Computed values

Compound  Space group  Case  Functional  Remark  Result  measured
trigonal indium aluminum arsenide In₂AlAs₃  P3̄m1, #164  -  PET-OMat-S (machine-learned potential)  -  energy of formation -0.08 eV/atom  -
cubic intermetallic GdLaPd₄  F4̄3m, #216  +2% biaxial strain in the (001) plane, other dimensions held  DFT (PBEsol)  -  mean distance to the nearest neighbour 2.885 Å; shortest distance from La to its first shell of neighbours 3.195 Å; longest distance from La to its first shell of neighbours 3.368 Å  -
MoSeTe  -  freestanding sheet, +1% biaxial strain in its plane  DFT (PBEsol)  -  energy relative to the unstrained cell 2.348 meV/atom; mean in-plane stress, positive in tension 1.212 N/m  -
AlB2-type YB₂  -  +1.5% uniaxial strain along [1-100], other dimensions held  optB88-vdW  -  density of states within about 0.2 eV of the Fermi level 0.309 states/eV per atom; mean Fermi velocity 6.088 10⁵ m/s  -
TaCo2Al  P4/mmm  spins alternating (100) planes  DFT (PBEsol)  -  density of states within about 0.4 eV of the Fermi level 0.933 states/eV per atom; largest spin moment on one atom 0.000 μB; energy relative to the ferromagnetic start -5.90 meV per Co atom  TaCo2Al (Fm-3m): ordered moment = 0.75 μB (for Co)
orthorhombic Ni₂CdS₂O₁₀  Fddd, #70  -  PBE+U  -  lattice constant a 7.494 Å; lattice constant b 12.13 Å; lattice constant c 14.88 Å  -
orthorhombic Si₂N₂O  Cmc2₁, #36  +2% uniaxial strain along [100]  r²SCAN+rVV10  -  computed smallest direct gap 5.345 eV  -
trigonal lanthanum scandium oxide LaScO₃  P3m1, #156  -  SevenNet-l3i5 (machine-learned potential)  -  volume 14.2 Å³/atom  LaScO3 (Pnma): volume = 13.31 Å³/atom (diffraction)
Ge-II  -  -  DFT (PBE)  without LO-TO splitting  top optical phonon 152 cm-1  Ge (diamond cubic, Fd-3m): highest zone-centre phonon = 300.5 cm⁻¹ (300 K, micro-Raman spectroscopy)
CdI2-type MgI₂  -  -  optB88-vdW  -  lowest optical phonon at the zone centre (negative if imaginary) 66.59 cm⁻¹  -
cubic vanadium nickel nitride VNi₃N  Pm3̄m, #221  -  SevenNet-l3i5 (machine-learned potential)  -  longitudinal speed of sound in a polycrystal 6.187 km/s; transverse speed of sound in a polycrystal 2.352 km/s; elastic Debye temperature 364.4 K  -
orthorhombic cesium potassium manganese oxide Cs₂KMn₂O₄  Cmcm, #63  -  PBE+U  -  volume 22.2 Å³/atom  -